Calculated properties

## bismuthinite (Bi₂S₃)
PBE0 results
theoretical band gap Eg: 2.74 eV
observed: band gap 1.3 eV (direct)

## rock-salt AgBr
AM05 results
remark: without LO-TO splitting
maximum zone-center phonon frequency (no LO-TO splitting): 77 cm⁻¹
observed: highest zone-centre phonon 85 cm⁻¹ (25 K, far-infrared reflection)

## villiaumite (FNa)
r2SCAN results
high-frequency relative permittivity: 1.81
observed: electronic permittivity 1.74

## chalcopyrite CuSe₂Tl
HSE06 results
theoretical band gap Eg: 0.00 eV

## Cr₂O₄Si (Fddd, orthorhombic)
r²SCAN+rVV10 results
remark: in its own antiferromagnetic order
net spin moment: 0.00 Bohr magnetons per atom

## brucite (H₂MgO₂)
optB88-vdW results
B0: 52 GPa
observed: bulk modulus 39.6 GPa (brucite)

## Bi₂Nb₂O₉Sr (Cmc2₁, orthorhombic)
BLYP results
remark: the highest of several in any direction
LO(Γ) frequency: 819 cm⁻¹

## MgO₅Te₂ (Pbcn, orthorhombic)
HSEsol results
high-frequency relative permittivity: 4.01

## PRe₂ (Pnma, orthorhombic)
LDA results
lattice parameter along the a axis: 5.503 Å
b: 2.912 Å
unit-cell edge length c: 9.957 Å
observed: a = 5.54, b = 2.939, c = 10.04 Å (diffraction, on the paper's own axes)

## C15 NbCr2 (Fd-3m)
vdW-DF2 results
formation energy: -0.03 eV atom⁻¹
observed: formation enthalpy -5 kcal/mol (298 K)

## LiSrAlF6 (P-31c)
PBE results
elastic stiffness c33: 95.3 GPa
elastic stiffness c44: 39.7 GPa
elastic stiffness c66: 30.2 GPa

## alpha-O₄SiZn₂
vdW-DF2 results
V/N: 13.4 A^3/atom
observed: volume 12.52 Å³/atom (diffraction)

## CaMgO₄Si olivine
optB88-vdW results
theoretical band gap Eg: 4.77 eV

## matlockite-type ClFSr (P4/nmm, tetragonal)
r2SCAN results
lattice parameter along the a axis: 4.124 Å
unit-cell edge length c: 6.980 Å
observed: a = 4.126, c = 6.958 Å

## rock-salt NTi
optB88-vdW results
remark: without LO-TO splitting
maximum zone-center phonon frequency (no LO-TO splitting): 515 cm⁻¹

## alpha-CW
r²SCAN0 results
elastic stiffness c33: 1106 GPa
elastic stiffness c44: 354 GPa
elastic stiffness c66: 276 GPa
observed: C33 972 GPa (single crystal, ultrasonic pulse-echo), C44 328 GPa (single crystal)